According to r²SCAN, α-diplatinum silicide (+1% uniaxial strain along [001]) has an electrical resistivity at 300 K of 4 micro-ohm cm. In experiments on Pt2Si (I4/mmm), the resistivity is 35.2 μΩ cm (film, 295 K, four-point probe).
According to r²SCAN, YGaAl$_2$N$_4$ [Cm] has a theoretical density of 4.464 g/cm³, a ⟨d$_{NN}$⟩ of 1.937 Å, an a of 12.05 Å, a unit cell dimension b of 3.288 Å, a lattice constant c of 5.680 Å and a β (conventional cell) of 117.4 deg.